First-principles data

## Mo2Se3Te in P-3m1
r2SCAN+D3(BJ) results
calculated VBM–CBM gap: 0.26 eV
expt.: Mo2Se3Te (alloy, P63/mmc): optical gap 1.42 eV (1 layer, photoluminescence peak)

## Sn3STe2 in #164, -2% uniaxial strain along [0001]
SevenNet-0 (machine-learned potential) results
remark: without LO-TO splitting
ω_max(Γ): 186 1/cm

## ordered Si0.5Ge0.5O2 in #119
rigid-ion Morse (force field) results
stiffness matrix element C44: 128.1 GPa
Poisson's ratio (Voigt–Reuss–Hill average): 0.315
longitudinal wave velocity of the polycrystalline aggregate: 9.107 km s⁻¹
transverse sound velocity v_t of the polycrystalline aggregate: 4.737 km s⁻¹
θ_D from the mean sound velocity: 743.2 K

## Al2SeTe2 in #166
PBE+D3(BJ) results
E_form: -0.43 eV per atom

## CsKTeCl6 in #216
vdW-DF-C09 results
volume: 27.8 A^3/atom

## wurtzite InAs
SevenNet-0 (machine-learned potential) results
bulk modulus: 40 GPa
expt.: InAs (4-coordinated, F-43m): bulk modulus 59.2 GPa

## ordered Hf0.25Zr0.75N in #166
PET-OMat-S (machine-learned potential) results
stiffness matrix element C44: 159.4 GPa
Poisson's ratio (Voigt–Reuss–Hill average): 0.269
longitudinal wave velocity of the polycrystalline aggregate: 6.870 km s⁻¹
transverse sound velocity v_t of the polycrystalline aggregate: 3.863 km s⁻¹
θ_D from the mean sound velocity: 558.7 K

## Cd6SSe5 in #156
PET-MAD-S 1.6 (machine-learned potential) results
stiffness matrix element C44: 13.75 GPa
Poisson's ratio (Voigt–Reuss–Hill average): 0.354
longitudinal wave velocity of the polycrystalline aggregate: 3.647 km s⁻¹
transverse sound velocity v_t of the polycrystalline aggregate: 1.734 km s⁻¹
θ_D from the mean sound velocity: 190.7 K

## Ru4CoPtNi2 intermetallic in #123
DFT (PBEsol) results
mean density of states in a window of roughly ±0.2 eV centred on E_F: 1.384 states/eV per atom
near-E_F spin polarization: -8.08 %
largest atomic spin magnetic moment: 1.248 μ_B

## Ti3Ag intermetallic in #221, +1% biaxial strain in the (001) plane
PET-OMat-S (machine-learned potential) results
volume: 17.3 A^3/atom
expt.: unstrained Ti3Ag (P4/mmm): volume 17.31 Å³/atom (diffraction)

## RuCo3Si8 in R-3m, at 2.5 GPa
DFT (r2SCAN) results
volume: 12.9 A^3/atom

## NiCu intermetallic in #59
DFT (PBE) results
total magnetic moment per atom: 0.12 μB/atom